Calculated properties

half-Heusler PtHfGe
functional: LDA (VWN)
direction-averaged hole mass m_h (harmonic mean): 0.303 mₑ

niobium tantalum carbide Nb2TaC3 (space group Immm, #71)
functional: DFT-PBEsol
lowest Γ-point phonon frequency excluding acoustic modes (imaginary reported as negative): 138.7 1/cm
dimensionless electron–phonon coupling λ_el-ph: 0.723
electron mean free path at room temperature: 4.633 nm

Zr-Hf-In compound Zr2HfIn3 (space group P4/mmm, #123)
functional: PET-OMAD-S (machine-learned potential)
volume per atom: 21.0 Å3/atom

Ga3InP3Sb (space group R3m, #160)
functional: DFT-r2SCAN
remark: without LO-TO splitting
ω_max(Γ): 365 1/cm

In2GaN3 (space group I-4m2)
functional: PET-OMat-S (machine-learned potential)
mean phonon thermal conductivity κ_ph at a temperature of 300 K: 66.35 W/(m·K)
in-plane (⊥ c) lattice thermal conductivity at room temperature: 73.25 W/(m·K)
c-axis lattice thermal conductivity at room temperature: 52.55 W/(m·K)
average κ_L at room temperature (isotopically pure): 68.90 W/(m·K)

Mg4Rb2KCsP4 (space group I4mm, #107), +2% biaxial strain in (100), no Poisson relaxation
functional: GW (G0W0 from r2SCAN)
calculated smallest valence-to-conduction band gap at the same k-point: 2.475 eV

Bi2O2Te (space group I4/mmm, #139), biaxial ε_∥ = +1.6%, (001) plane
functional: TM
volume per atom: 20.3 Å3/atom

trigonal Se (space group P3121, #152), uniaxially strained by +3% along [0001]
functional: r2SCAN+D3(BJ)
calculated bandgap energy: 0.77 eV
expt.: unstrained Se (hexagonal selenium, P3121): band gap = 1.8 eV (quoted experimental value)

magnesium cadmium zinc telluride MgCdZn2Te4 (space group P-42m, #111)
functional: HLE17
electron effective mass m*: 0.16 mₑ

ScPdGa (space group Cmcm)
functional: DFT-PBEsol
lowest Γ-point phonon frequency excluding acoustic modes (imaginary reported as negative): 42.29 1/cm
dimensionless electron–phonon coupling λ_el-ph: 0.412
electron mean free path at room temperature: 7.702 nm

indium gallium aluminum oxide In2GaAlO6 (space group P-6m2, #187), +2.4% biaxial strain in (0001), no Poisson relaxation
functional: PET-OMAD-S (machine-learned potential)
energy difference ΔE with respect to the unstrained lattice: 16.31 meV per atom
average of the two in-plane principal stresses (tension taken as positive): 9.140 GPa

YSBr (space group Pmmn, #59)
functional: DFT-HSE06
calculated smallest valence-to-conduction band gap at the same k-point: 3.857 eV

tin oxide SnO2 (space group P42/nmc, #137)
functional: DFT-r2SCAN
highest Γ-point phonon frequency of the simulation cell: 735.8 1/cm

cesium rubidium bromide Cs3RbBr8 (space group Cm, #8)
functional: r2SCAN+SOC
remark: doubtful
direction-averaged hole mass m_h (harmonic mean): 1.050 mₑ

lithium niobium telluride Li3NbTe4 (space group P-43m, #215)
functional: PET-MAD-S 1.6 (machine-learned potential)
remark: without LO-TO splitting
ω_max(Γ): 352 1/cm

Ti-Ir compound TiIr (space group Pm-3m, #221)
functional: MACE-MPA-0 (machine-learned potential)
volume per atom: 14.9 Å3/atom
expt.: TiIr (P4/mmm): volume = 15.21 Å³/atom (diffraction)

Sc-Ag compound ScAg5 (space group P-62m, #189)
functional: DFT-HSE06
calculated bandgap energy: 0.00 eV

yttrium ruthenium gallium boride YRu2Ga2B (space group P4/mmm, #123)
functional: DFT-r2SCAN
volume per atom: 15.6 Å3/atom

Na-Mg-La-Ag compound NaMgLaAg (space group F-43m, #216), at the lattice parameters of CaMgLaAg
functional: DFT-HSE06
calculated bandgap energy: 0.00 eV

Sn8SSe3Te4 (space group R-3m, #166)
functional: DFT-PBEsol
second-order elastic constant C44: 50.18 GPa
ν (Hill average): 0.262
polycrystalline P-wave velocity: 3.829 km/s
speed of sound (shear waves, polycrystal): 2.176 km/s
Debye temperature from elastic constants: 237.1 K

beryllium zinc selenide BeZn4Se5 (space group I-4m2, #119)
functional: DFT-r2SCAN
lowest Γ-point phonon frequency excluding acoustic modes (imaginary reported as negative): 56.59 1/cm
mean phonon thermal conductivity κ_ph at a temperature of 300 K: 13.29 W/(m·K)
in-plane (⊥ c) lattice thermal conductivity at room temperature: 14.92 W/(m·K)
average κ_L at room temperature (isotopically pure): 13.98 W/(m·K)

potassium silver aluminum fluoride KAgAlF6 (space group C2, #5)
functional: r2SCAN+SOC
E_f: -2.79 eV per atom

La-Y-Pd-Zn compound LaYPdZn (space group F-43m, #216)
functional: SOGGA
E_f: -0.48 eV per atom

AgCuSrSiSSe3 (space group P1, #1)
functional: MACE-MPA-0 (machine-learned potential)
lowest Γ-point phonon frequency excluding acoustic modes (imaginary reported as negative): 31.64 1/cm

barium silver copper phosphide Ba2AgCuP2 (space group P-6m2, #187)
functional: DFT-HSE06
remark: doubtful
calculated smallest valence-to-conduction band gap at the same k-point: 1.082 eV

Ga7P3N3Sb (space group R3m, #160)
functional: DFT-r2SCAN
ρ: 5.115 g/cc
avg. NN distance r_NN: 2.141 angstrom
cell parameter a: 3.623 angstrom
unit-cell edge length c: 63.79 angstrom
mean bond length between the N site and its 4 nearest neighbours: 2.102 angstrom

barium calcium gallium oxide Ba2CaGaO (space group P4/mmm, #123)
functional: DFT-HSE06
calculated bandgap energy: 0.00 eV

scandium bismuth selenide Sc2BiSe (space group R-3m, #166)
functional: DFT-PBEsol
Debye temperature from elastic constants: 289.1 K

Al2B4N5P (space group R3, #146)
functional: DFT (LDA)
calculated smallest valence-to-conduction band gap at the same k-point: 3.455 eV

Cd2BeS2Se (space group I-4m2, #119)
functional: PBE0
calculated smallest valence-to-conduction band gap at the same k-point: 2.972 eV

In4PAsSb2 (space group Amm2, #38)
functional: PET-MAD-S 1.6 (machine-learned potential)
compression modulus: 51 GPa

AuGeBi (space group P3m1)
functional: SOGGA
E_f: 0.03 eV per atom